At the PBE+U level, VNaF4 (P2_1/c) shows a cell volume per atom of 13.8 Å^3/atom.

According to r2SCAN, fluorite-type Al2Cu (Fm-3m) has a cell volume per atom of 15.8 Å^3/atom. Measurements on Al2Cu (I4/mcm) find a volume of 14.96 Å³/atom (diffraction).

According to PBEsol, TiTaNbC3 (P-3m1) (P-3m1 order with 33% unlike pairs) has a cell volume per atom of 10.6 Å^3/atom.

According to PET-OMAD-S (machine-learned potential), Pt2GeSi (Pmma) (+1% biaxial strain in the (001) plane) has a cell volume per atom of 15.3 Å^3/atom.

According to Stillinger-Weber (force field), Zn2HgCd3Se6 (Cm) has a cell volume per atom of 26.0 Å^3/atom.

At the LDA level, Al3ScO6 (R3) ((0001) plane strained biaxially by -0.5%) shows a cell volume per atom of 8.9 Å^3/atom.

At the PBE+D3(BJ) level, Sn3Si5 (P-43m) (at a pressure of 2 GPa) shows a cell volume per atom of 24.3 Å^3/atom.

According to PET-OMat-S (machine-learned potential), Sn3Ge7 (R3m) has a cell volume per atom of 27.7 Å^3/atom.

According to r2SCAN, Hg2STe (P3m1) ((0001) plane strained biaxially by +2%) has a cell volume per atom of 31.4 Å^3/atom.

At the PBE level, defect chalcopyrite Ga2CdTe4 (+0.75% [001] uniaxial strain) shows a cell volume per atom of 33.5 Å^3/atom. Experiment gives unstrained Ga2CdTe4 (I-4) a volume of 31.32 Å³/atom (diffraction).

At the GFN1-xTB (tight binding) level, W3TaS4Se4 (P3m1) shows a cell volume per atom of 17.8 Å^3/atom.

At the PBE level, AlScN2 (P3m1) (at a pressure of 20 GPa) shows a cell volume per atom of 10.8 Å^3/atom.

At the PET-OMAD-S (machine-learned potential) level, AlInS3 (R3c) shows a cell volume per atom of 19.3 Å^3/atom.

At the PET-OMat-S (machine-learned potential) level, Ge3Si3N8 (P-6) ((0001) plane strained biaxially by -1%) shows a cell volume per atom of 11.4 Å^3/atom.

At the WC level, Re3B (Cmcm) (at 4 GPa) shows a cell volume per atom of 12.2 Å^3/atom. Measurements on Re3B (Cmcm) at ambient pressure find a volume of 12.21 Å³/atom (diffraction).

At the PET-OMat-S (machine-learned potential) level, C49 TiSi2 (Cmcm) (-0.75% uniaxial strain along [010]) shows a cell volume per atom of 14.3 Å^3/atom. When unstrained TiSi2 (Fddd) is measured, the volume is 14.14 Å³/atom (diffraction).

According to WC, RuFeCoSi (F-43m) has a cell volume per atom of 11.7 Å^3/atom.

According to MACE-MPA-0 (machine-learned potential), GaRbSiO4 (P6_3) has a cell volume per atom of 16.2 Å^3/atom.

According to PBE, GaInP2 (Cm) (+1.5% [100] uniaxial strain) has a cell volume per atom of 23.7 Å^3/atom.

According to LDA, AuCu5Br6 (P3m1) has a cell volume per atom of 22.1 Å^3/atom.

According to LDA, BAs (Fmm2) has a cell volume per atom of 18.1 Å^3/atom. Measurements on BAs (F-43m) find a volume of 13.63 Å³/atom (diffraction).

According to PET-MAD-S 1.6+D3(BJ) (machine-learned potential), Zn3CdS4 (P3m1) has a cell volume per atom of 20.6 Å^3/atom.

According to PBEsol, HfNbAlC (P63mc) has a cell volume per atom of 15.2 Å^3/atom.

According to PBE, ZnCuSSe (P3m1) ((10-10) plane strained biaxially by -2%) has a cell volume per atom of 20.2 Å^3/atom.